crystal; space group; system; theory; result; experimental value
α-cristobalite GeO2; P41212; -2% uniaxial strain along [100]; SCAN+rVV10; calculated minimum direct band gap 4.067 eV; unstrained GeO2 (rutile, P42/mnm): band gap 4.6 eV (single crystal, spectroscopic ellipsometry)
LaAlF6; Fm-3m; +2% uniaxial strain along [110]; HSE06; "calculated minimum direct band gap 9.221 eV; strain energy E_s 1.118 meV/atom; uniaxial stress (+ tensile, − compressive) 1.036 GPa"; -
In3Al2P4As; R3m; -; PBE0; calculated minimum direct band gap 2.268 eV; -
β-GaS; P6_3/mmc, hexagonal; -1.5% uniaxial strain along [11-20]; rev-vdW-DF2; calculated minimum direct band gap 1.583 eV; unstrained GaS (P63/mmc): smallest direct gap 2.79 eV (powder, diffuse reflectance)
Cd1 Li2 Se3 Si1 Te1; Cm, monoclinic; -; MS2; calculated minimum direct band gap 2.084 eV; -
Zn4Cd6SeSTe8; P1; -0.5% biaxial strain in the (001) plane; r2SCAN; calculated minimum direct band gap 1.221 eV; -
Cu2TiSe2Te; Imm2; -; HSEsol; calculated minimum direct band gap 1.295 eV; -
Bi2 O1 Sr5 Te1; P4/mmm, tetragonal; on the lattice of Sr5Bi2OSe; HSE06; "calculated minimum direct band gap 1.343 eV; Voigt–Reuss–Hill shear modulus 26.33 GPa; Hill Young's modulus E_H 66.12 GPa; elastic stiffness c11 87.51 GPa; elastic stiffness c12 24.75 GPa; elastic stiffness c13 22.97 GPa"; -
ScBiO4; Cmmm; +1% biaxial strain in the (010) plane, other dimensions held; MN12-SX; "calculated minimum direct band gap 1.965 eV; median optical transition energy E_med 8.190 eV"; -
Ag2 Cd1 Se4 Si1; Pmn2_1, orthorhombic; -; PBEsol; calculated minimum direct band gap 0.382 eV; -
C20H8Br2Mn2O8S2; P-1, triclinic; -; LDA; calculated minimum direct band gap 1.942 eV; -
Mg8SeTe7; Pmm2; +4.5% uniaxial strain along [010]; r2SCAN0; calculated minimum direct band gap 3.852 eV; -
Xe; P6_3/mmc, hexagonal; at 2 GPa; DD-RSH-CAM; calculated minimum direct band gap 9.574 eV; Xe (solid, Fm-3m) at ambient pressure: band gap 9.3 eV (55 K)
Ag1 Ca1 F1 Te1; P4/nmm, tetragonal; -; PBEsol; calculated minimum direct band gap 1.328 eV; -
K2PtBr6; P4/mnc; +2.25% biaxial strain in the (001) plane, other dimensions held; HSE06@PBE; calculated minimum direct band gap 2.431 eV; -
Cd3 S1 Te4 Zn2; Cm, monoclinic; -; HSE06; "calculated minimum direct band gap 1.584 eV; Voigt–Reuss–Hill shear modulus 18.84 GPa; Hill Young's modulus E_H 49.65 GPa; Poisson's ratio (Voigt–Reuss–Hill average) 0.318; aggregate compressional wave velocity V_P 3.583 km/s; transverse acoustic velocity v_T in polycrystalline form 1.852 km/s"; -